First-principles data

HfZrSiGeO8 (I-4), substitutional Nb on the Zr site (NbZr), sublattice concentration 1/4
functional: DFT-PBE
a: 4.837 Å
lattice parameter c: 10.56 Å
mean dopant–neighbour distance over the 8 closest atoms: 2.190 Å
change in cell volume per atom: -0.645 %

Zn3SO2 (Cmc21), (110) slab, slab thickness = 10.2 Å
functional: DFT-r2SCAN
surface energy σ: 0.72 J/m^2

Pb2SO, two-dimensional (2D) nanosheet
functional: DFT-PBE
remark: doubtful: the cell and its end members may not have kept one structure
mixing energy relative to isostructural PbO and PbS sheets: 259.6 meV per atom

WCoCuAl (P4mm), (110) slab, slab thickness = 7.9 Å
functional: r2SCAN+rVV10
density of states within about 0.2 eV of the Fermi energy: 0.576 states/eV per atom
spin polarisation in the vicinity of the Fermi level: -22.69 %
maximum atom-resolved spin moment: 1.594 μ_B

YScAl2N4 (Pmmm)
functional: DFT-PBE
effective mass of electrons: 0.24 m₀

ditantalum nitride (I41/amd), (110) slab, slab thickness = 7.7 Å
functional: DFT-PBEsol
surface energy σ: 3.32 J/m^2

LaYAl2O6 (R32), neutral Y vacancy, 40-atom cell, from the pure elements
functional: DFT-PBE
formation energy E_f: 11.61 eV

Sn3SiO8 (R-3), N substituting for O (next to 3 Sn), 1 in 16
functional: HSE06@PBE
theoretical largest E_g near the Fermi energy: 2.525 eV
theoretical HOMO-LUMO gap: 2.525 eV
net spin magnetic moment per cell: 1 μ_B
maximum atom-resolved spin moment: 0.286 μ_B

Si5Ge3 (P-43m)
functional: DFT (LDA)
volume: 20.3 A^3/atom

Ge2SiN4 (R3m)
functional: PBE+D3(BJ)
theoretical largest E_g near the Fermi energy: 2.035 eV
theoretical HOMO-LUMO gap: 2.035 eV

In2TeSe (R3m), two-dimensional (2D) nanosheet, 3L
functional: PBE+D3(BJ)
remark: doubtful
EA: 4.27 eV

HfSeTe (P3m1), two-dimensional (2D) nanosheet, 1-layer
functional: PBE+D3(BJ)
cleavage energy E_cl: 0.46 J/m^2

HfTiC2 (R-3m), neutral missing Ti atom (VTi), 28-atom supercell, elemental reference states
functional: SevenNet-l3i5 (machine-learned potential)
formation energy E_f: 7.67 eV

chalcopyrite-type zinc tin phosphide
functional: DFT-PBEsol
volume: 22.3 A^3/atom

zinc blende gallium(III) arsenide
functional: PET-OMAD-S (machine-learned potential)
polycrystalline shear modulus in the Voigt-Reuss-Hill approximation: 37.52 GPa
Young's modulus E in the Hill approximation: 94.09 GPa
C11: 97.14 GPa
C12: 46.93 GPa
C44: 49.13 GPa
Poisson's ratio (Hill): 0.254
experiment: shear modulus 48.8 GPa (zincblende, isotropic polycrystal average), Young's modulus 117 GPa, C11 118.8 GPa (single crystal, 300 K), C12 53.2 GPa, C44 59.6 GPa (cubic, 298 K), Poisson's ratio 0.24

rock salt barium sulphide, (001) slab, slab thickness = 9.6 Å
functional: PBE+D3(BJ)
EA: 2.06 eV
experiment: BaS (cubic, Fm-3m): electron affinity 0.84 eV (800 K)